Within HSE, GeSi2C2Sn (I-4m2, tetragonal) is found to have a volume of 15.4 Å³ per atom.

In2PbCl2Br2 (C2/m, monoclinic) (-1.2% biaxial strain in the (001) plane) was studied in r2SCAN+rVV10, where its volume equals 32.8 Å³ per atom.

Within LDA, AgCu2Al (P4/mmm) is found to have a volume of 13.0 Å³ per atom.

BaLa2Se3 (P-3m1, trigonal) was studied in PET-OMat-S (machine-learned potential), where its volume equals 30.9 Å³ per atom.

Within SevenNet-l3i5 (machine-learned potential), Ge5SSe3Te (R3m, rhombohedral) (at 2 GPa) is found to have a volume of 23.0 Å³ per atom.

CsVCl3 (P63/mmc) was studied in GGA-PBEsol, where its volume equals 25.7 Å³ per atom. Measurements on it find a volume of 26.79 Å³/atom (diffraction).

Within r²SCAN, SbTaO4 (Cmc21) is found to have a volume of 13.8 Å³ per atom. When SbTaO4 (Pnna) is measured, the volume is 13.37 Å³/atom (diffraction).

Within r²SCAN, V2MnGa (Ama2, orthorhombic) is found to have a volume of 12.5 Å³ per atom.

Zr3Pd2NiAl3 (P-62m, hexagonal) (+1% uniaxial strain along [11-20]) was studied in r²SCAN, where its volume equals 17.1 Å³ per atom.

UGa (P-6m2, hexagonal) was studied in GGA-PBEsol, where its volume equals 18.2 Å³ per atom. Experiment gives UGa (Cmcm) a volume of 21.03 Å³/atom (diffraction).

CuGaSnSe4 (I-4) was studied in HSE, where its volume equals 25.4 Å³ per atom.

Within GGA-PBEsol, ScLi4Sn (F-43m) is found to have a volume of 17.5 Å³ per atom.